DFT results

formula  space group  measured  functional  average volume per atom [Å³/atom]
lanthanum tantalate  Cmc21  volume 13.63 Å³/atom (diffraction)  r²SCAN  13.7